First-principles data

In experiments on S2Zr (P-3m1), the highest zone-centre phonon is 335 cm⁻¹ (Raman at room temperature). Within PBE+D3(BJ), S2Zr (space group P-3m1) (remark: without LO-TO splitting) is found to have a highest-frequency Γ mode without LO–TO splitting of 324 1/cm. As measured, AlAs (F-43m) has a highest zone-centre phonon of 363 cm⁻¹ (zinc blende, Raman). AlAs was studied in PBE+D3 (remark: without LO-TO splitting), where its highest-frequency Γ mode without LO–TO splitting equals 353 1/cm.